First-principles data

HSE06@PBE predicts that argutite (GeO2) has a computed band gap of 3.02 eV. Measurements on it find a band gap of 4.68 eV (rutile, 10 K, optical absorption).
GGA-PBE gives MoN2Ta (10-10) (P-3m1, No. 164) (7.4 Å film) a computed band gap of 0.00 eV.
GGA-PBE gives As2AuBa2Pt (11-20) (P-6m2, No. 187) (4.5 Å film) a computed band gap of 0.00 eV.
r²SCAN gives PdSn4 (001) (Ccce, No. 68) (9.8 Å film) a computed band gap of 0.00 eV.
LDA predicts that the (10-10) surface of hcp Y (P63/mmc) (15.6 Å film) has a computed band gap of 0.00 eV. Experiment gives bulk Y (α, P63/mmc) a band gap of 0 eV (a metal, no gap).
HSE predicts that BaO3Pb (Imma, No. 74) has a computed band gap of 0.51 eV.
LDA predicts that the (001) surface of Co2GeSi (P21) (4.5 Å film) has a computed band gap of 0.00 eV.
r2SCAN+rVV10 gives monoclinic ClKO3 a computed band gap of 5.99 eV. Experimentally, it has a band gap of 8.0 eV (reflection and photoemission yield spectra).
GGA-PBE gives ordered HgSe0.4Te0.6 (R3m, No. 160) a computed band gap of 0.00 eV.
HSE06@PBE predicts that GaN has a computed band gap of 3.20 eV. In experiments on it, the band gap is 3.39 eV (300 K).
GGA-PBEsol predicts that S4SnTi (110) (Imma, No. 74) (10.0 Å film) has a computed band gap of 0.84 eV.
GGA-PBE gives Cu4Pt (001) (Immm, No. 71) (6.5 Å film) a computed band gap of 0.00 eV.
HSE06@PBE predicts that Mg6S3SeTe2 (10-10) (P31m, No. 157) (6.4 Å film) has a computed band gap of 3.44 eV.
HSE gives the (001) surface of NaHS (P21/m) (11.6 Å film) a computed band gap of 4.31 eV.
HSE06@PBE gives the (11-20) surface of Al2BAs3 (P3m1) (7.6 Å film) a computed band gap of 1.47 eV.
GGA-PBE predicts that ordered In0.8Al0.2Sb (Cm, No. 8) has a computed band gap of 0.00 eV.
HSE06@PBE gives Al3As3GaIn2P3 (Cm, No. 8) a computed band gap of 2.09 eV.
RPBE predicts that the (001) surface of CoCu5 (P2/m) (18.5 Å film) has a computed band gap of 0.00 eV.
GGA-PBEsol gives CdMgS4Zn2 (P3m1, No. 156) a computed band gap of 1.61 eV.
rev-vdW-DF2 gives Cu (311) (14.0 Å film) a computed band gap of 0.00 eV. Experiment gives bulk Cu (Fm-3m) a band gap of 0 eV (a metal, no gap).
LDA predicts that a two-dimensional crystal of ordered W0.5Mo0.5Te2 (Pmn2_1, No. 31) (3 layers) has a computed band gap of 0.00 eV.
GGA-PBE predicts that Li2TaNbO6 (R3) has a computed band gap of 3.51 eV.
HSE predicts that zinc-blende Si0.5Ge0.5 (110) (7.9 Å film, hydrogen-capped) has a computed band gap of 1.92 eV. In experiments on Si0.5Ge0.5 (alloy, amorphous), the optical gap is 1.45 eV (film, hydrogenated a-Si,Ge:H, about 50 at.% Ge, glow discharge, Tauc plot).
r²SCAN predicts that CdNaSb (010) (Pnma, No. 62) (9.4 Å film) has a computed band gap of 0.72 eV.